Relaxed structures from a DFT study of Li on Ga's site in Ga2O3 (R-3c)

They can include metastable forms and reference structures, such as a clean host or a free molecule. Learned potentials proposed many of the starting structures, and made any amorphous part.

A periodic cell (Ga75LiO114), relaxed in r2SCAN:
190
Lattice="7.4783 10.0743 4.4812 12.4638 -1.4392 -4.4812 -4.9855 11.5135 -4.4812" pbc="T T T"
O 5.668 10.258 -7.878
O 8.556 11.587 -7.921
O 8.642 8.892 -7.212
Li 7.362 10.313 -7.108
Ga 9.974 11.535 -6.593
Ga 5.056 11.463 -6.436
Ga 7.461 7.264 -6.323
O 9.088 9.71 -6.025
O 9.207 4.429 -5.609
O 11.489 5.749 -5.599
O 6.497 5.758 -5.6
O 4.224 7.049 -5.617
O 9.214 6.991 -5.552
O 11.732 8.741 -5.598
O 1.739 8.763 -5.611
O 3.993 10.073 -5.593
O 1.731 11.388 -5.601
O 11.665 11.37 -5.627
O 9.236 13.044 -5.623
O 4.261 13.062 -5.601
O 6.515 14.394 -5.588
O 11.487 14.389 -5.609
O 9.228 15.698 -5.601
O 6.653 8.726 -5.489
O 6.747 11.384 -5.547
Ga 7.474 4.309 -4.778
Ga 12.472 4.313 -4.777
Ga 0.017 8.633 -4.777
Ga 4.935 8.61 -4.755
Ga 2.521 12.949 -4.79
Ga 7.497 12.931 -4.792
Ga 12.456 12.938 -4.801
Ga 9.991 17.276 -4.781
Ga 10.026 8.526 -4.741
Ga 12.482 1.436 -4.18
Ga 4.983 5.745 -4.187
Ga 9.968 5.71 -4.17
Ga 7.351 10.042 -4.236
Ga -2.4 10.139 -4.17
Ga 2.499 10.083 -4.193
Ga 12.459 10.072 -4.207
Ga 5.009 14.385 -4.188
Ga 9.984 14.389 -4.199
Ga 12.482 18.762 -4.15
O 8.43 0.023 -3.356
O 10.75 1.322 -3.357
O 8.24 3.011 -3.363
O 13.229 3.027 -3.366
O 5.972 4.313 -3.371
O 3.242 5.632 -3.378
O 8.228 5.623 -3.352
O 13.222 5.632 -3.356
O 0.758 7.323 -3.366
O -1.502 8.645 -3.354
O 3.457 8.63 -3.358
O 13.439 8.639 -3.361
O 8.459 8.651 -3.41
O 0.771 9.943 -3.364
O 10.701 9.933 -3.42
O 3.251 11.649 -3.355
O 8.255 11.573 -3.426
O 13.214 11.646 -3.382
O -1.612 11.709 -3.448
O 10.958 12.948 -3.374
O 1.011 12.972 -3.37
O 8.248 14.244 -3.371
O -1.683 14.321 -3.399
O 3.272 14.27 -3.362
O 13.228 14.282 -3.366
O 5.739 15.967 -3.353
O 10.754 15.964 -3.375
O 15.708 16.062 -3.361
O 8.461 17.261 -3.368
O 10.727 18.578 -3.364
O 10.955 4.303 -3.35
O 5.715 7.298 -3.32
O 10.727 7.294 -3.338
O 5.692 9.941 -3.315
O 5.979 12.955 -3.335
O 13.539 17.343 -3.348
Ga 4.985 2.881 -2.558
Ga 9.961 11.502 -2.565
Ga 9.975 2.855 -2.525
Ga 14.961 2.881 -2.547
Ga -2.497 7.206 -2.525
Ga 2.491 7.194 -2.534
Ga 7.473 7.206 -2.546
Ga 12.473 7.195 -2.523
Ga 0.044 11.527 -2.541
Ga 4.98 11.525 -2.52
Ga 14.951 11.516 -2.536
Ga 2.497 15.822 -2.546
Ga 7.479 15.821 -2.545
Ga 12.491 15.854 -2.537
Ga 9.982 20.163 -2.54
Ga 4.992 0.01 -1.957
Ga 2.507 4.339 -1.976
Ga 0.013 8.625 -1.951
Ga 7.472 12.949 -1.961
Ga 2.504 12.962 -1.953
Ga 12.456 12.953 -1.96
Ga -0.024 17.266 -1.973
Ga 9.969 17.271 -1.962
Ga 7.488 4.32 -1.948
Ga 12.47 4.317 -1.943
Ga 4.981 8.64 -1.929
Ga 9.963 8.635 -1.945
Ga 14.958 8.639 -1.947
Ga 17.456 12.943 -1.939
Ga 4.985 17.293 -1.926
O 4.235 1.592 -1.16
O 1.524 2.917 -1.18
O 4.246 4.206 -1.154
O 11.477 11.499 -1.15
O 9.209 12.813 -1.151
O 6.516 2.875 -1.131
O -0.75 4.195 -1.126
O 9.22 4.187 -1.113
O 1.742 5.895 -1.128
O 6.736 5.889 -1.111
O 11.711 5.887 -1.107
O 16.726 5.888 -1.107
O 4.005 7.203 -1.111
O 8.991 7.197 -1.122
O 13.978 7.197 -1.118
O 1.742 8.509 -1.119
O 6.732 8.51 -1.12
O 11.701 8.506 -1.125
O 16.695 8.501 -1.147
O 4.226 10.209 -1.099
O 9.214 10.198 -1.131
O 14.194 10.205 -1.135
O 1.513 11.524 -1.124
O 6.504 11.516 -1.114
O 16.471 11.506 -1.122
O 4.231 12.831 -1.113
O 14.193 12.821 -1.132
O 1.738 14.519 -1.124
O 6.721 14.528 -1.128
O 11.708 14.519 -1.132
O 8.986 15.833 -1.14
O 3.996 15.855 -1.099
O 1.705 17.096 -1.135
O 6.72 17.149 -1.119
O 6.509 20.144 -1.133
O 4.204 18.88 -1.027
Ga 2.431 18.621 -0.377
Ga 2.488 1.49 -0.35
Ga 4.993 5.763 -0.308
Ga 9.972 5.755 -0.284
Ga 2.489 10.079 -0.289
Ga 7.483 10.078 -0.288
Ga 12.465 10.074 -0.303
Ga 17.457 10.066 -0.275
Ga 4.989 14.399 -0.293
Ga 9.965 14.39 -0.321
Ga 5.019 2.888 0.264
Ga 2.492 7.203 0.292
Ga 7.48 7.204 0.29
Ga 12.463 7.194 0.304
Ga 4.987 11.512 0.306
Ga 9.974 11.516 0.273
Ga 14.959 11.515 0.292
Ga 2.499 15.835 0.312
Ga 7.472 15.834 0.287
O 5.756 4.46 1.101
O 3.479 5.766 1.116
O 5.749 7.082 1.133
O 10.717 7.075 1.145
O 3.243 8.765 1.123
O 8.24 8.764 1.132
O 13.219 8.765 1.116
O 5.975 10.071 1.131
O 10.949 10.081 1.114
O 3.243 11.392 1.116
O 8.246 11.382 1.116
O 13.214 11.387 1.1
O 5.743 13.09 1.115
O 10.732 13.09 1.082
O 3.471 14.402 1.124
O 8.457 14.398 1.09
O 5.733 15.714 1.117
O 8.462 5.777 1.15
Ga 7.487 12.961 1.94
Ga 4.977 8.644 1.959
Ga 9.97 8.657 1.954
Ga 7.486 10.089 2.55
O 6.731 11.661 3.344
O 6.549 8.646 3.412
O 9.224 9.935 3.384

A periodic cell (Ga75LiO114, charge +2, atomic moments summing to 1.8 μB), relaxed in r2SCAN with forces of up to 0.31 eV/Å left:
190
Lattice="7.4783 10.0743 4.4812 12.4638 -1.4392 -4.4812 -4.9855 11.5135 -4.4812" pbc="T T T"
O 7.907 10.247 -8.149
O 8.34 11.457 -7.884
O 5.667 10.237 -7.849
Li 7.109 10.016 -6.555
Ga 5.008 11.554 -6.378
Ga 7.401 7.126 -6.257
Ga 10.015 11.442 -6.301
O 9.192 7.127 -5.651
O 9.188 13.032 -5.651
O 9.199 4.49 -5.605
O 6.464 5.691 -5.566
O 11.463 5.802 -5.605
O 4.242 7.054 -5.599
O 1.781 8.766 -5.604
O 11.715 8.784 -5.601
O 8.991 10.048 -5.581
O 4.034 10.076 -5.599
O 1.774 11.389 -5.599
O 11.748 11.382 -5.586
O 4.232 13.115 -5.587
O 6.499 14.412 -5.586
O 11.471 14.363 -5.612
O 9.225 15.686 -5.603
O 6.709 8.662 -5.467
O 6.665 11.424 -5.483
Ga 12.46 4.385 -4.776
Ga 0.075 8.612 -4.78
Ga 9.976 8.654 -4.753
Ga 2.503 12.965 -4.764
Ga 7.467 12.96 -4.751
Ga 12.485 12.964 -4.756
Ga 9.983 17.269 -4.781
Ga 7.486 4.289 -4.736
Ga 4.972 8.622 -4.726
Ga 12.351 1.579 -4.299
Ga -2.271 10.116 -4.341
Ga 4.973 5.743 -4.153
Ga 9.965 5.765 -4.174
Ga 2.516 10.095 -4.181
Ga 7.486 10.078 -4.177
Ga 12.485 10.076 -4.162
Ga 4.991 14.406 -4.164
Ga 9.981 14.396 -4.186
Ga 12.478 18.711 -4.191
O 10.729 1.335 -3.353
O 13.212 2.995 -3.368
O 10.954 4.33 -3.362
O 8.231 5.647 -3.36
O 13.221 5.627 -3.357
O 0.75 7.337 -3.354
O 10.725 7.331 -3.367
O 3.47 8.642 -3.35
O 13.452 8.632 -3.352
O -1.517 8.682 -3.368
O 0.763 9.957 -3.371
O -1.765 11.657 -3.365
O 3.262 11.658 -3.352
O 10.958 12.957 -3.369
O -1.77 14.201 -3.367
O 8.249 14.266 -3.367
O 10.753 15.967 -3.371
O 15.699 16.084 -3.355
O 8.476 17.271 -3.36
O 10.752 18.575 -3.362
O 8.476 0.012 -3.349
O 8.241 3.018 -3.348
O 5.971 4.32 -3.333
O 3.237 5.63 -3.346
O 5.719 7.297 -3.305
O 8.469 8.641 -3.323
O 5.748 9.936 -3.317
O 10.748 9.953 -3.343
O 8.246 11.648 -3.337
O 13.229 11.658 -3.349
O 0.983 12.958 -3.35
O 5.967 12.986 -3.313
O 3.255 14.274 -3.344
O 13.231 14.291 -3.35
O 5.743 15.98 -3.343
O 13.544 17.34 -3.326
Ga 14.941 2.844 -2.539
Ga 5.002 2.885 -2.533
Ga 9.973 2.902 -2.509
Ga -2.496 7.244 -2.538
Ga 2.493 7.207 -2.523
Ga 7.472 7.208 -2.519
Ga 12.462 7.2 -2.53
Ga 0.026 11.518 -2.515
Ga 5 11.519 -2.527
Ga 9.979 11.519 -2.53
Ga 14.963 11.518 -2.527
Ga 2.497 15.829 -2.529
Ga 7.487 15.834 -2.536
Ga 12.463 15.84 -2.518
Ga 10.013 20.145 -2.532
Ga 5.062 0.001 -1.998
Ga 17.43 12.993 -1.958
Ga -0.036 17.254 -1.965
Ga 2.49 4.333 -1.944
Ga 7.483 4.33 -1.922
Ga 12.467 4.324 -1.933
Ga 4.991 8.641 -1.92
Ga 9.968 8.64 -1.937
Ga 14.963 8.632 -1.947
Ga 0.012 8.663 -1.937
Ga 2.507 12.957 -1.93
Ga 7.483 12.958 -1.937
Ga 12.47 12.962 -1.931
Ga 4.997 17.293 -1.932
Ga 9.987 17.265 -1.949
O -0.76 4.257 -1.159
O 6.577 20.135 -1.181
O 4.31 1.559 -1.139
O 1.499 2.874 -1.089
O 6.51 2.891 -1.102
O 4.22 4.176 -1.098
O 9.216 4.209 -1.104
O 1.731 5.896 -1.116
O 6.729 5.889 -1.093
O 11.714 5.895 -1.112
O 16.729 5.886 -1.105
O 4.002 7.199 -1.101
O 8.996 7.201 -1.095
O 13.988 7.189 -1.123
O 1.74 8.511 -1.115
O 6.727 8.506 -1.093
O 11.711 8.504 -1.113
O 16.711 8.496 -1.135
O 4.237 10.21 -1.101
O 9.226 10.21 -1.101
O 14.22 10.205 -1.121
O 1.526 11.515 -1.111
O 6.503 11.525 -1.098
O 11.491 11.523 -1.118
O 16.479 11.537 -1.114
O 4.234 12.835 -1.106
O 9.218 12.831 -1.109
O 14.206 12.822 -1.11
O 1.752 14.526 -1.105
O 6.732 14.539 -1.11
O 11.699 14.517 -1.107
O 8.992 15.842 -1.117
O 4.001 15.874 -1.086
O 1.698 17.101 -1.123
O 6.727 17.162 -1.114
O 4.218 18.917 -1.037
Ga 2.619 1.502 -0.38
Ga 2.443 18.618 -0.375
Ga 4.985 5.757 -0.299
Ga 9.98 5.765 -0.284
Ga 2.503 10.077 -0.289
Ga 7.483 10.084 -0.307
Ga 12.481 10.079 -0.323
Ga 17.429 10.08 -0.298
Ga 4.988 14.407 -0.302
Ga 9.966 14.401 -0.294
Ga 5.013 2.891 0.313
Ga 2.5 7.196 0.302
Ga 7.478 7.201 0.3
Ga 12.488 7.199 0.293
Ga 4.986 11.52 0.298
Ga 9.984 11.53 0.282
Ga 14.971 11.519 0.298
Ga 2.501 15.839 0.315
Ga 7.471 15.838 0.298
O 5.742 4.453 1.128
O 3.465 5.739 1.126
O 5.747 7.074 1.146
O 10.736 7.074 1.138
O 3.251 8.762 1.124
O 8.24 8.774 1.14
O 13.259 8.769 1.106
O 5.98 10.078 1.142
O 10.977 10.095 1.112
O 3.256 11.39 1.13
O 8.248 11.388 1.13
O 13.238 11.392 1.111
O 5.731 13.104 1.118
O 10.727 13.083 1.148
O 3.474 14.417 1.137
O 8.459 14.398 1.127
O 5.727 15.739 1.119
O 8.462 5.787 1.174
Ga 4.979 8.643 1.936
Ga 9.992 8.662 1.858
Ga 7.466 12.959 1.891
Ga 7.488 10.096 2.519
O 6.575 8.658 3.434
O 9.278 9.993 3.353
O 6.714 11.679 3.352

A periodic cell (Ga75LiO114, charge +1, atomic moments summing to 0.9 μB), relaxed in r2SCAN with forces of up to 0.23 eV/Å left:
190
Lattice="7.4783 10.0743 4.4812 12.4638 -1.4392 -4.4812 -4.9855 11.5135 -4.4812" pbc="T T T"
O 7.89 10.207 -8.312
O 8.412 11.454 -7.92
O 5.66 10.243 -7.838
Li 7.228 10.051 -6.634
Ga 9.955 11.432 -6.353
Ga 5.028 11.513 -6.404
Ga 7.397 7.139 -6.271
O 9.19 7.116 -5.655
O 9.199 4.481 -5.616
O 6.465 5.695 -5.58
O 11.464 5.79 -5.613
O 4.24 7.056 -5.61
O 1.768 8.763 -5.609
O 11.713 8.774 -5.605
O 9 10.044 -5.56
O 4.011 10.074 -5.59
O 1.757 11.388 -5.605
O 11.714 11.376 -5.606
O 9.191 13.044 -5.646
O 4.24 13.094 -5.599
O 6.499 14.411 -5.592
O 11.471 14.368 -5.62
O 9.222 15.691 -5.612
O 6.706 8.685 -5.508
O 6.675 11.42 -5.487
Ga 7.484 4.29 -4.75
Ga 12.457 4.355 -4.783
Ga 0.062 8.615 -4.784
Ga 9.974 8.65 -4.759
Ga 12.469 12.95 -4.782
Ga 2.507 12.958 -4.78
Ga 7.464 12.955 -4.763
Ga 9.985 17.27 -4.787
Ga 4.977 8.63 -4.745
Ga -2.289 10.123 -4.352
Ga 12.398 1.507 -4.282
Ga 4.971 5.745 -4.169
Ga 9.967 5.76 -4.186
Ga 2.512 10.089 -4.187
Ga 7.484 10.081 -4.208
Ga 12.476 10.076 -4.179
Ga 4.989 14.4 -4.178
Ga 9.973 14.388 -4.201
Ga 12.48 18.742 -4.165
O 8.453 0.021 -3.356
O 10.74 1.331 -3.363
O 8.241 3.017 -3.359
O 13.212 2.991 -3.379
O 10.951 4.324 -3.368
O 3.235 5.633 -3.359
O 8.231 5.643 -3.369
O 13.219 5.623 -3.364
O 0.745 7.335 -3.359
O 10.724 7.326 -3.373
O 3.467 8.637 -3.354
O 13.449 8.632 -3.361
O -1.527 8.682 -3.38
O 0.76 9.954 -3.373
O -1.748 11.645 -3.382
O 3.257 11.655 -3.356
O 13.225 11.656 -3.366
O 0.981 12.955 -3.362
O 10.956 12.955 -3.377
O -1.767 14.216 -3.381
O 3.252 14.273 -3.357
O 8.245 14.268 -3.371
O 13.224 14.288 -3.365
O 10.743 15.962 -3.38
O 15.693 16.084 -3.365
O 8.467 17.269 -3.367
O 10.738 18.573 -3.366
O 5.97 4.319 -3.348
O 5.722 7.299 -3.325
O 8.463 8.638 -3.333
O 5.745 9.933 -3.328
O 10.751 9.945 -3.341
O 8.241 11.648 -3.338
O 5.963 12.986 -3.317
O 5.735 15.977 -3.35
O 13.531 17.332 -3.339
Ga 14.94 2.844 -2.547
Ga 4.996 2.886 -2.543
Ga 9.977 2.883 -2.523
Ga -2.501 7.241 -2.547
Ga 2.489 7.205 -2.529
Ga 7.472 7.207 -2.525
Ga 12.461 7.196 -2.539
Ga 0.013 11.52 -2.525
Ga 4.998 11.517 -2.534
Ga 9.973 11.514 -2.539
Ga 14.959 11.516 -2.534
Ga 2.489 15.825 -2.541
Ga 7.48 15.834 -2.544
Ga 12.458 15.841 -2.536
Ga 10.004 20.152 -2.538
Ga 5.045 0.006 -1.999
Ga 2.491 4.335 -1.958
Ga 14.963 8.632 -1.951
Ga 17.437 12.979 -1.955
Ga -0.041 17.259 -1.97
Ga 9.983 17.269 -1.958
Ga 7.483 4.325 -1.935
Ga 12.465 4.321 -1.945
Ga 4.99 8.642 -1.932
Ga 9.964 8.639 -1.943
Ga 0.008 8.657 -1.944
Ga 2.501 12.953 -1.943
Ga 7.48 12.955 -1.944
Ga 12.465 12.96 -1.949
Ga 4.988 17.296 -1.935
O -0.758 4.236 -1.156
O 6.575 20.125 -1.191
O 4.289 1.565 -1.145
O 1.51 2.89 -1.131
O 6.508 2.885 -1.115
O 4.222 4.182 -1.116
O 9.214 4.202 -1.113
O 1.729 5.897 -1.125
O 6.729 5.886 -1.104
O 11.711 5.891 -1.118
O 16.725 5.886 -1.108
O 4.002 7.199 -1.11
O 8.995 7.197 -1.103
O 13.985 7.188 -1.13
O 1.737 8.511 -1.119
O 6.723 8.506 -1.097
O 11.709 8.498 -1.121
O 16.703 8.498 -1.135
O 4.233 10.209 -1.108
O 9.222 10.206 -1.104
O 14.21 10.204 -1.134
O 1.518 11.515 -1.12
O 6.499 11.522 -1.101
O 11.488 11.523 -1.131
O 16.475 11.527 -1.121
O 4.228 12.834 -1.112
O 9.217 12.833 -1.12
O 14.201 12.821 -1.122
O 1.743 14.522 -1.118
O 6.726 14.539 -1.119
O 11.697 14.519 -1.124
O 8.987 15.846 -1.127
O 3.994 15.87 -1.095
O 1.695 17.097 -1.133
O 6.72 17.16 -1.12
O 4.206 18.911 -1.043
Ga 2.581 1.504 -0.372
Ga 2.431 18.62 -0.38
Ga 4.983 5.757 -0.305
Ga 9.977 5.76 -0.29
Ga 2.498 10.078 -0.294
Ga 7.481 10.082 -0.29
Ga 12.476 10.078 -0.329
Ga 17.441 10.071 -0.277
Ga 4.984 14.404 -0.305
Ga 9.964 14.402 -0.306
Ga 5.002 2.884 0.298
Ga 2.495 7.197 0.295
Ga 7.475 7.203 0.296
Ga 12.482 7.198 0.287
Ga 4.988 11.517 0.298
Ga 9.979 11.53 0.277
Ga 14.967 11.516 0.291
Ga 2.494 15.836 0.306
Ga 7.467 15.839 0.29
O 5.736 4.45 1.116
O 3.462 5.741 1.117
O 5.741 7.07 1.137
O 10.73 7.073 1.13
O 3.251 8.761 1.12
O 8.234 8.771 1.135
O 13.252 8.768 1.098
O 5.98 10.079 1.142
O 10.985 10.093 1.088
O 3.252 11.39 1.121
O 8.247 11.389 1.124
O 13.23 11.395 1.103
O 5.729 13.109 1.105
O 10.729 13.089 1.124
O 3.469 14.415 1.128
O 8.456 14.403 1.108
O 5.725 15.738 1.113
O 8.457 5.782 1.163
Ga 4.985 8.644 1.947
Ga 9.991 8.666 1.851
Ga 7.468 12.965 1.896
Ga 7.499 10.101 2.565
O 9.326 9.983 3.288
O 6.702 11.693 3.318
O 6.557 8.644 3.41

A periodic cell (Ga31LiO48, charge +2, net moment 2 μB), relaxed in HSE06 with forces of up to 0.17 eV/Å left:
80
Lattice="-4.9855 -8.6352 0 -9.971 0 0 -4.9855 -2.8784 -8.9624" pbc="T T T"
Ga -10.105 -8.507 -8.792
Ga -12.238 -4.296 -8.831
Ga -7.435 -4.333 -8.666
Ga -14.926 -8.643 -8.632
O -4.632 -2.693 -8.111
O -9.16 -10.19 -7.913
O -16.712 -8.832 -7.861
O -9.217 -7.094 -7.865
O -11.479 -5.728 -7.856
O -9.19 -4.464 -7.851
O -6.802 -2.728 -7.857
O -13.98 -10.076 -7.819
O -11.718 -8.737 -7.834
O -14.222 -6.986 -7.833
O -6.408 -5.744 -7.807
O -11.741 -2.752 -7.839
Ga -7.502 -7.266 -7.028
Ga -12.47 -7.157 -7.028
Ga -9.93 -2.907 -7.003
Li -5.395 -2.985 -6.52
Ga -12.456 -10.048 -6.381
Ga -9.965 -5.771 -6.416
Ga -17.385 -10.193 -6.279
Ga -15.06 -5.874 -6.262
O -8.276 -8.61 -5.69
O -13.259 -5.858 -5.666
O -15.665 -10.251 -5.574
O -13.242 -8.49 -5.597
O -15.992 -7.32 -5.576
O -10.97 -7.192 -5.617
O -8.231 -5.951 -5.616
O -10.714 -4.21 -5.6
O -13.441 -2.933 -5.569
O -8.439 -2.909 -5.595
O -10.805 -10.199 -5.486
O -5.763 -4.338 -5.46
Ga -9.99 -8.658 -4.815
Ga -7.504 -4.372 -4.757
Ga -12.459 -4.336 -4.789
Ga -14.938 -8.689 -4.735
Ga -12.456 -7.213 -4.199
Ga -7.473 -7.239 -4.166
Ga -9.96 -2.916 -4.175
Ga -4.974 -2.904 -4.178
O -9.202 -7.352 -3.402
O -14.193 -7.34 -3.364
O -11.713 -5.653 -3.372
O -4.204 -1.338 -3.362
O -6.481 -8.68 -3.347
O -11.471 -8.614 -3.349
O -6.757 -5.679 -3.324
O -8.989 -4.334 -3.331
O -3.997 -4.345 -3.322
O -11.672 -3.029 -3.328
O -6.73 -3.037 -3.315
O -9.203 -1.332 -3.338
Ga -9.959 -5.794 -2.556
Ga -5.011 -5.786 -2.595
Ga -2.48 -1.475 -2.551
Ga -7.448 -1.429 -2.639
Ga -9.897 -8.664 -2.008
Ga -12.488 -4.36 -1.973
Ga -14.935 -8.646 -1.932
Ga -7.486 -4.3 -1.933
O -5.736 -4.395 -1.151
O -5.886 -1.464 -1.174
O -13.153 -8.751 -1.113
O -8.195 -8.794 -1.146
O -10.625 -7.106 -1.148
O -5.748 -7.06 -1.125
O -13.455 -5.804 -1.076
O -8.452 -5.737 -1.088
O -10.761 -4.538 -1.127
O -3.172 -2.773 -1.097
O -8.254 -2.706 -1.018
O -10.859 -1.446 -1.031
Ga -12.311 -7.162 -0.406
Ga -10.025 -3.012 -0.387
Ga -7.503 -7.217 -0.304
Ga -4.898 -2.87 -0.306

A periodic cell (Ga31LiO48, charge +1, net moment 1 μB), relaxed in HSE06 with forces of up to 0.15 eV/Å left:
80
Lattice="-4.9855 -8.6352 0 -9.971 0 0 -4.9855 -2.8784 -8.9624" pbc="T T T"
Ga -10.05 -8.58 -8.768
Ga -12.229 -4.305 -8.835
Ga -14.937 -8.641 -8.638
Ga -7.442 -4.29 -8.61
O -14.529 -2.681 -8.256
O -9.055 -10.13 -7.89
O -16.72 -8.811 -7.863
O -9.21 -7.102 -7.865
O -11.729 -2.767 -7.852
O -14.023 -10.058 -7.813
O -11.705 -8.742 -7.838
O -14.228 -6.98 -7.83
O -11.488 -5.741 -7.847
O -6.411 -5.732 -7.804
O -9.209 -4.467 -7.837
O -6.842 -2.705 -7.822
Ga -7.502 -7.254 -7.018
Ga -12.474 -7.184 -7.029
Ga -9.954 -2.891 -6.997
Li -5.27 -2.938 -6.613
Ga -12.438 -10.102 -6.406
Ga -9.973 -5.767 -6.421
Ga -17.456 -10.188 -6.329
Ga -15.064 -5.861 -6.258
O -8.268 -8.584 -5.652
O -13.264 -5.867 -5.662
O -15.713 -10.251 -5.582
O -13.236 -8.514 -5.604
O -15.987 -7.314 -5.573
O -10.971 -7.193 -5.615
O -8.238 -5.943 -5.615
O -10.726 -4.216 -5.594
O -8.47 -2.912 -5.57
O -10.796 -10.205 -5.475
O -5.769 -4.306 -5.494
O -13.435 -2.937 -5.548
Ga -9.992 -8.658 -4.808
Ga -7.499 -4.368 -4.755
Ga -12.464 -4.339 -4.784
Ga -14.942 -8.706 -4.738
Ga -7.474 -7.251 -4.16
Ga -12.464 -7.219 -4.202
Ga -9.969 -2.919 -4.174
Ga -4.977 -2.897 -4.205
O -11.466 -8.618 -3.357
O -14.194 -7.345 -3.371
O -9.205 -7.348 -3.389
O -11.711 -5.655 -3.384
O -4.203 -1.337 -3.35
O -6.481 -8.679 -3.334
O -6.754 -5.673 -3.338
O -8.994 -4.338 -3.319
O -4.008 -4.344 -3.337
O -11.675 -3.032 -3.316
O -6.735 -3.043 -3.312
O -9.212 -1.338 -3.339
Ga -5.007 -5.785 -2.587
Ga -7.453 -1.43 -2.648
Ga -9.965 -5.796 -2.549
Ga -2.48 -1.472 -2.522
Ga -9.902 -8.664 -1.994
Ga -12.49 -4.351 -1.981
Ga -14.931 -8.64 -1.889
Ga -7.483 -4.311 -1.918
O -13.116 -8.763 -1.165
O -10.652 -7.102 -1.151
O -5.756 -7.047 -1.15
O -5.874 -1.484 -1.172
O -8.201 -8.791 -1.132
O -13.44 -5.791 -1.124
O -8.45 -5.746 -1.08
O -10.761 -4.534 -1.126
O -5.731 -4.422 -1.132
O -3.174 -2.776 -1.091
O -8.262 -2.709 -1.01
O -10.876 -1.447 -1.033
Ga -12.348 -7.159 -0.386
Ga -10.038 -3.007 -0.38
Ga -7.489 -7.225 -0.262
Ga -4.889 -2.898 -0.301

A periodic cell (Ga31LiO48), relaxed in HSE06 with forces of up to 0.16 eV/Å left:
80
Lattice="-4.9855 -8.6352 0 -9.971 0 0 -4.9855 -2.8784 -8.9624" pbc="T T T"
Ga -14.93 -8.615 -8.654
Ga -9.959 -8.625 -8.656
Ga -12.363 -4.254 -8.633
Ga -7.456 -4.256 -8.641
O -8.88 -9.97 -7.932
O -16.642 -8.665 -7.873
O -9.177 -7.037 -7.858
O -11.59 -2.674 -7.924
O -6.818 -2.68 -7.886
O -13.992 -10.024 -7.838
O -11.688 -8.727 -7.833
O -14.206 -6.953 -7.838
O -11.47 -5.748 -7.828
O -6.401 -5.665 -7.824
O -9.194 -4.439 -7.848
O -13.788 -4.043 -7.188
Li -5.105 -2.625 -7.124
Ga -12.473 -7.196 -7.01
Ga -7.445 -7.157 -7.014
Ga -9.924 -2.857 -7.021
Ga -17.445 -10.04 -6.603
Ga -12.399 -10.123 -6.432
Ga -9.972 -5.781 -6.44
Ga -14.984 -5.692 -6.309
O -13.349 -3.251 -6.04
O -15.767 -10.222 -5.623
O -13.227 -8.557 -5.605
O -8.219 -8.559 -5.618
O -15.943 -7.201 -5.582
O -10.945 -7.221 -5.6
O -13.233 -5.976 -5.56
O -8.246 -5.927 -5.604
O -10.711 -4.225 -5.599
O -8.48 -2.887 -5.584
O -10.723 -10.215 -5.538
O -5.837 -4.245 -5.46
Ga -14.969 -8.674 -4.794
Ga -9.957 -8.669 -4.803
Ga -12.418 -4.441 -4.763
Ga -7.553 -4.366 -4.74
Ga -12.482 -7.265 -4.187
Ga -7.477 -7.234 -4.174
Ga -9.993 -2.888 -4.204
Ga -5.153 -2.919 -4.218
O -6.51 -8.67 -3.356
O -14.219 -7.356 -3.352
O -9.222 -7.358 -3.376
O -11.72 -5.666 -3.376
O -4.027 -4.303 -3.43
O -11.748 -3.016 -3.417
O -4.238 -1.392 -3.43
O -11.502 -8.655 -3.326
O -6.771 -5.664 -3.307
O -9.028 -4.329 -3.337
O -6.811 -3.015 -3.277
O -9.247 -1.332 -3.348
Ga -5.007 -5.762 -2.553
Ga -2.542 -1.45 -2.556
Ga -9.985 -5.793 -2.547
Ga -7.523 -1.426 -2.505
Ga -9.994 -8.64 -1.954
Ga -12.503 -4.308 -1.995
Ga -14.981 -8.629 -1.932
Ga -7.487 -4.308 -1.893
O -8.257 -8.772 -1.172
O -10.738 -7.055 -1.156
O -13.459 -5.727 -1.199
O -10.768 -4.471 -1.169
O -13.235 -8.785 -1.088
O -5.748 -7.057 -1.126
O -8.475 -5.74 -1.087
O -5.737 -4.429 -1.119
O -3.224 -2.747 -1.133
O -5.957 -1.452 -1.116
O -10.922 -1.44 -1.075
O -8.275 -2.711 -1.004
Ga -12.486 -7.15 -0.365
Ga -10.047 -2.971 -0.378
Ga -7.478 -7.208 -0.28
Ga -4.951 -2.876 -0.297
